Calculations on trigonal PbSi₅C₅Sn in P3m1 with DFT-PBE yield a density of states within about 0.4 eV of the Fermi energy of 0.127 states/eV per atom.
Calculations on ZrSnS2Se2 in Pm (+1.2% biaxial strain in the (100) plane) with DFT-HSE06 (remark: doubtful: the gap is so narrow that the bands may be crossed or inverted) yield a calculated direct gap E_g,dir of 0.993 eV.
With DFT-r2SCAN, we obtain for monoclinic Ta₂ScLuO₈ in Cm ([100] axis strained by -3%, remaining dimensions unchanged) a uniaxial tensile stress (negative in compression) of -8.313 GPa.
Calculations on trigonal Co₇GeSi in P3m1 with PW91 yield a density of states within about 0.2 eV of the Fermi energy of 1.103 states/eV per atom, a spin polarization around the Fermi energy of -58.39 % and a highest spin moment of any atom of 1.584 μB.
Calculations on a sheet of In3Al2GaSe4Te2 with PBE+D4 yield a calculated direct gap E_g,dir of 1.549 eV.
With DFT-PBE, we obtain for rhombohedral Ti₃Hf₂CN₄ in R3m ((0001)-plane biaxial strain: -3%) an ε_zz (z normal to the (0001) plane) of 2.203 %.
Calculations on cubic In₂CuO₄ in Fd3̄m with MACE-MPA-0 (machine-learned potential) yield a softest optical mode frequency at q = 0 (negative if unstable) of 70.57 1/cm.
Calculations on B6As5N in P31m with GFN1-xTB (tight binding) yield a Θ_D (elastic) of 765.7 K.
With DFT-r2SCAN, we obtain for monoclinic MoPAs in Cm (+1.6% [100] uniaxial strain) a calculated VBM–CBM gap of 0.00 eV.
With PBE+D3(BJ), we obtain for trigonal ordered Hf₀.₅Ti₀.₅Se₂ in P3̄m1 a cell parameter a of 3.608 Å, a c-axis lattice parameter of 11.89 Å, a density of 6.714 g/cm³ and a mean nearest-neighbour distance of 2.607 Å.
With PET-MAD-S 1.6 (machine-learned potential), we obtain for Nb2AsP in P1 an atomic volume of 16.8 Å³ per atom.
With DFT-r2SCAN, we obtain for SnCdSi2O6 in C2/c (on the lattice of SnZnSi2O6) a calculated VBM–CBM gap of 3.27 eV.
Calculations on trigonal CrLiOS in P3m1 with DFT-PBEsol (remark: not the ground state) yield a hole effective mass (harmonic mean over directions) of 2.118 m_0.
Calculations on orthorhombic Cu₃PSe₄ in Pmn2₁ ((100)-plane biaxial strain: -1%) with DFT-PBEsol yield an atomic volume of 19.8 Å³ per atom. In experiments on unstrained Cu3PSe4 (Pmn21), the volume is 20.39 Å³/atom (diffraction).
Calculations on monoclinic ZrGeSiO₆ in P2 with DFT-PBEsol yield a density of 2.909 g/cm³, a mean nearest-neighbour distance of 1.698 Å, a cell parameter a of 5.325 Å, a unit cell dimension b of 6.129 Å, a c-axis lattice parameter of 5.657 Å and an angle β between the conventional lattice vectors a and c of 117.1 deg.
With DFT-PBE, we obtain for orthorhombic Pt₂Ge in Pnma a density of states within about 0.4 eV of the Fermi energy of 0.237 states/eV per atom.